formula; space group; case; experimental value; theory; remark; result
L12 TiCo3; Pm-3m; +1.5% biaxial strain in the (110) plane; unstrained TiCo3 (Pm-3m): volume = 11.38 Å³/atom (diffraction); DFT-r2SCAN; doubtful; volume 11.8 Å³ per atom
WMo3SSe7; P3m1, No. 156; -; -; GFN1-xTB (tight binding); doubtful: it relaxed to a cell whose proportions differ from the given one's by over 8%; volume 19.4 Å³ per atom
PtAuAg2; R-3m; -2.4% uniaxial strain along [0001]; -; DFT-PBEsol; doubtful; energy relative to the unstrained cell 5.459 meV/atom
CS14; R-3m, No. 166; -; -; GW (G0W0@PBE); -; theoretical smallest direct gap 4.369 eV
Pd8Ga6SnGe; R3, No. 146; -0.5% biaxial strain in the (0001) plane; -; DFT-PBEsol; -; theoretical band gap 0.00 eV
YHf2NbO8; I-4m2, No. 119; -; -; DFT-HSE06; -; volume 13.4 Å³ per atom
Bi2RuAlO6; R-3, No. 148; -; -; MACE-MPA-0 (machine-learned potential); -; formation energy -1.61 eV per atom
PbSi4; Imm2, No. 44; on the lattice of SnSi4; -; DFT-PBEsol; -; "shear modulus (Hill average) 43.41 GPa; Young's modulus (Hill average) 110.6 GPa; Poisson's ratio (Hill average) 0.274; longitudinal speed of sound in a polycrystal 5.436 km/s; transverse speed of sound in a polycrystal 3.035 km/s; elastic Debye temperature 356.2 K"